| Formula | Space group | Case | Theory | Remark | Result | experimental value |
|---|---|---|---|---|---|---|
| titanium sulfide TiS₂ | P-3m1 | - | PBE+D2 | - | min. optical phonon freq. at Γ (imag. as negative) 139.5 cm⁻¹ | - |
| Ag | Fm-3m | - | SCC-DFTB (tight binding) | - | atomic volume 19.3 A^3/atom | volume 16.87 Å³/atom (diffraction) |
| zinc-blende HfN | - | - | GGA-PBE | doubtful | average vF 7.402 10⁵ m/s | - |
| ordered PbSnS₁.₅Se₀.₅ | Pm | - | GGA-PBEsol | - | atomic volume 25.3 A^3/atom | - |
| Fe4Co2PtNi | Amm2 | -2.4% uniaxial strain along [100] | EAM (force field) | doubtful: it relaxed to a cell whose proportions differ from the given one's by over 8% | E_strained − E_unstrained 1.751 meV/atom; stress along the uniaxial loading direction (positive for tension) -2.044 GPa | - |
| ordered Cd₀.₅Zn₀.₅SnO₃ | R3 | ordering with R3 symmetry, 100% of pairs unlike | GGA-PBE | - | a 5.480 Å; c-axis lattice parameter 14.31 Å; D_calc 6.841 g/cc; average distance from each atom to its closest neighbor 2.089 Å | - |
| NdAuAl intermetallic | P6₃/mmc | - | GGA-PBEsol | - | net spin moment 1.13 Bohr magnetons per atom | - |
| AgNiAsCl | R3m | (0001) biaxial strain, ε = +0.75% | vdW-DF-cx | - | D(E) averaged from about 0.2 eV below to about 0.2 eV above EF 0.696 states/eV per atom; average vF 2.717 10⁵ m/s; E_strained − E_unstrained 0.812 meV/atom; ⟨σ∥⟩ (tension positive) 0.722 GPa | - |
| lead zinc titanium oxide PbZnTiO₄ | I4mm | - | SCAN | - | harmonic average of the effective mass of holes over crystal directions 1.004 m_0 | - |
| WGeSi | I4mm | - | rVV10 | - | D(E) averaged from about 0.2 eV below to about 0.2 eV above EF 0.212 states/eV per atom; average vF 4.578 10⁵ m/s | - |
| wurtzite GaN | - | -1% strain applied along the [1-100] axis | GFN1-xTB (tight binding) | - | atomic volume 12.9 A^3/atom | unstrained GaN (P63mc): volume 11.52 Å³/atom (diffraction) |
| copper neodymium oxide CuNdO₂ | I4₁/amd | same cell size and shape as NaNdO₂ | GGA-PBE | - | net spin moment 0.73 Bohr magnetons per atom | - |